Simulation summary

DFT-r2SCAN run on Sr2ZrTiO6 [Fm-3m], -1% biaxial strain in the (111) plane finished: volume = 12.9 A^3/atom
MEAM (force field) run on MnFeNi6 [P4/mmm], +2% uniaxial strain along [001] finished: volume = 11.3 A^3/atom
MACE-MPA-0 (machine-learned potential) run on SnZrS2 [R-3m] finished: volume = 22.9 A^3/atom
DFT-PBE run on MgCoAu [Amm2] finished: volume = 15.8 A^3/atom
DFT-PBEsol run on MgCd2Te3 [Immm] finished: volume = 26.7 A^3/atom
SCAN run on HfZrSe4 [P-4m2] finished: volume = 23.7 A^3/atom
GFN1-xTB (tight binding) run on Ga4NPAs2 [R3m] finished: volume = 20.9 A^3/atom
DFT-r2SCAN run on stannite Cu2CdSnTe4 finished: volume = 30.1 A^3/atom
PW91 run on Sn2SSe [R-3m] finished: volume = 26.9 A^3/atom
DFT-r2SCAN run on Zr3Ti5Si8 [Pmm2], at 4 GPa finished: volume = 15.5 A^3/atom
MACE-MPA-0 (machine-learned potential) run on MnPtBi [P42/mmc] finished: volume = 22.1 A^3/atom
MACE-MPA-0 (machine-learned potential) run on MgSnN2 [R3m] finished: volume = 14.6 A^3/atom
DFT-PBEsol run on HfZrTi2O8 [I-4] finished: volume = 10.5 A^3/atom
SevenNet-l3i5+D3(BJ) (machine-learned potential) run on MgCdSn2O6 [R3] finished: volume = 12.3 A^3/atom
MACE-MPA-0 (machine-learned potential) run on TaMnB4 [R3m], -1% biaxial strain in the (0001) plane finished: volume = 8.7 A^3/atom
DFT-PBEsol run on monoclinic zirconium dioxide, -1% uniaxial strain along [010] finished: volume = 11.6 A^3/atom; vs experiment: unstrained ZrO2 (P21/c): volume 11.73 Å³/atom (298 K, diffraction)